Calculated properties

compound, space group, system, theory, remark, result, lab value
Bi3SbSeSTe4, -, "neutral antisite antimony on the bismuth sublattice (Sb_Bi) (next to 1 Se and 5 Te) in a sheet, 20-atom simulation cell", LDA, -, theoretical widest gap near the Fermi level 0.766 eV; theoretical gap between filled and empty levels 0.766 eV, -
Fe2SSe, P4mm, "2D sheet, 1-layer", rev-vdW-DF2, doubtful, work function 4.58 eV, -
TiVSi4, Amm2, -, PBEsol, -, energy of formation -0.51 eV/atom, -
Fe3NiSi2, Amm2, -, PBEsol, -, lattice constant a 3.886 Å; lattice constant b 3.886 Å; lattice constant c 8.430 Å; density 7.367 g/cm³; mean distance to the nearest neighbour 2.352 Å; shortest distance between two atoms 2.336 Å, -
2H-tungsten diselenide, -, "neutral selenium vacancy (V_Se), 24-atom simulation cell", PBEsol, -, theoretical widest gap near the Fermi level 0.504 eV; theoretical gap between filled and empty levels 0.504 eV, "undoped WSe2 (2H, P63/mmc): band gap = 1.2 eV"
GeSi3O8, P2/m, -, optB86b-vdW, -, volume 8.3 Å³/atom, -
B20 CoGe, P213, "(001) surface, 13.9 Å film", LDA, doubtful: it includes the strain energy of another functional's geometry, surface energy 1.77 J/m2, -
alpha-gallium oxide, R-3c, "(0001) face, 6.7-Å-thick slab", SCAN, -, electron affinity 3.71 eV, Ga2O3 (β): electron affinity = 4 eV (bulk)
WMoSeTe3, P3m1, "neutral antisite molybdenum on the tungsten sublattice (Mo_W), 24-site supercell, all Δμ = 0 relative to the elemental phases", rev-vdW-DF2, -, defect formation energy -0.54 eV, -
NbNiAl2, I-4m2, "(100) face, 7.6-Å-thick slab", PBE, -, mean distance to the nearest neighbour 2.532 Å; distance between the film's outermost nuclei 6.130 Å; shortest distance between two atoms 2.443 Å, -
ZrTiSi4, F222, "(110) surface, 8.5 Å film", PBEsol, -, work function 4.04 eV, -
Nb2WMoSe8, Pmm2, -, LDA, -, density of states within about 0.4 eV of the Fermi level 0.421 states/eV per atom, -
NaLiCu2O4, P-1, -, PBE, -, mean distance from Li to its 6 nearest neighbours 2.276 Å, -
portlandite CaH2O2, -, "2D sheet, 1-layer", vdW-DF-cx, -, cleavage energy 0.54 J/m2, -
bismuth antimonate, Cmmm, "(010) face, 7.4-Å-thick slab", PBE, -, surface energy 0.22 J/m2, -
α-molybdenum trioxide, -, "2D sheet, 1-layer", rev-vdW-DF2, -, electron affinity 7.02 eV, MoO3 (Pnma): electron affinity = 6.4 eV